First-principles data

compound, space group, system, functional, calculated smallest direct gap [eV], experimental value
In2GaAl3N6, "Cm, no. 8", -, LAK, 2.465, -
InGaN2, "Cm, no. 8", -, DFT (PBEsol), 0.445, "In0.5Ga0.5N (alloy, wurtzite, P63mc): band gap 1.75 eV (film, 295 K, optical absorption)"
Cd4HfSnO8, P2/m, at 7.5 GPa, TPSS, 1.220, -
Sr2ZrTiO6, "Pmm2, no. 25", pressure: 2 GPa, r2SCAN meta-GGA, 3.217, -
GeSiO4, "C2, no. 5", -, HSE06@PBE, 6.121, -
willemite-II Si3N4, -, -, PBE0, 6.482, "Si3N4 (c (cubic), Fd-3m): band gap 4.8 eV"
TaVO5, "Pmm2, no. 25", -, HSE06 hybrid DFT, 2.564, -
YSc2InN4, P2/m, -, HSE06 hybrid DFT, 1.893, -
Cd4S3Se, Cm, -, HSE06@PBE, 1.718, -
4H-SiC, -, "+1% strain along the [0001] axis, no transverse cell relaxation", HSE06@PBE, 4.370, "unstrained SiC (3C, F-43m): smallest direct gap 6.0 eV (298 K)"
Ge2SiN4, I-42d, -2.4% biaxial strain in the (001) plane, PBE+D3, 2.887, -
CdHgSe2, P3m1, "-4.5% biaxial strain in the (11-20) plane, other dimensions held", HSE06 hybrid DFT, 0.552, -